Al$_3$Ag$_4$MgCa$_2$ (space group P-4m2, tetragonal) (using the Ca$_2$MgAg$_4$Ga$_3$ cell parameters) was studied in HSE06 hybrid DFT, where its theoretical E$_g$ equals 0.0 eV.
W3Mo3Ni2 (space group P4mm) was studied in WC, where its theoretical E$_g$ equals 0.0 eV.
InCuMg$_2$Se$_4$ (space group I-4, tetragonal) (under 6 GPa pressure) was studied in HSE06 hybrid DFT, where its theoretical E$_g$ equals 2.3 eV.
Within HSE06 hybrid DFT, HfWTe$_4$ (space group Cm, monoclinic) (using the WVTe$_4$ cell parameters) is found to have a theoretical E$_g$ of 0.0 eV.
Within mTASK, TaKO$_2$ (space group P6$_3$/mmc, hexagonal) is found to have a theoretical E$_g$ of 2.1 eV.
Within HSE06 hybrid DFT, In$_3$Au$_3$Ni$_4$ (space group P2/m, monoclinic) is found to have a theoretical E$_g$ of 0.0 eV.
Within PBEsol+DMFT, RuMo$_2$ (space group I4/mmm, tetragonal) is found to have a theoretical E$_g$ of 0.0 eV.
Within r2SCAN+D3(BJ), alpha-N (space group Pa-3, cubic) (under 0.5 GPa pressure) (remark: doubtful: the pseudopotential, basis or grid may have caused an error) is found to have a theoretical E$_g$ of 7.6 eV. Experimentally, N2 (Pa-3) has an optical gap of 8.5 eV (film, 6 K, VUV absorption).
Within HISS, FeCeSi$_2$ (space group Cmcm, orthorhombic) is found to have a theoretical E$_g$ of 0.0 eV.
Within vdW-DF-cx, Fe$_3$WTi$_2$ (space group P4/mmm, tetragonal) is found to have a theoretical E$_g$ of 0.0 eV.
Within r2SCAN+D3(BJ), Ga$_5$In$_3$Se$_5$S$_3$ (space group P3m1, trigonal) (under 0.5 GPa pressure) is found to have a theoretical E$_g$ of 1.2 eV.
Within r2SCAN meta-GGA, NiRuScGe$_2$ (space group I-4m2, tetragonal) is found to have a theoretical E$_g$ of 0.0 eV.
Within HSE06+D3(BJ), C8O4Se2 (space group Pca21) is found to have a theoretical E$_g$ of 2.3 eV.
Pt$_2$HfS$_2$Se$_4$ (space group P3m1, trigonal) (biaxially strained by -2.4% in the (0001) plane) was studied in sX-LDA, where its theoretical E$_g$ equals 0.6 eV.
Within GW (G0W0@r2SCAN), TiHfPb$_2$O$_6$ (space group P4/mmm, tetragonal) is found to have a theoretical E$_g$ of 3.0 eV.
Within HSE06 hybrid DFT, WO$_3$ (space group P-42$_1$m, tetragonal) is found to have a theoretical E$_g$ of 2.4 eV. Experimentally, WO3 (P21/c) has a band gap of 2.7 eV (indirect).